AgBiOSe (No. 129), under biaxial strain of +3% in the (110) plane, other dimensions fixed
functional: MN12-SX
calculated band gap: 1.02 eV
measured: unstrained AgBiOSe (P4/nmm): band gap = 0.96 eV (powder, optical characterization)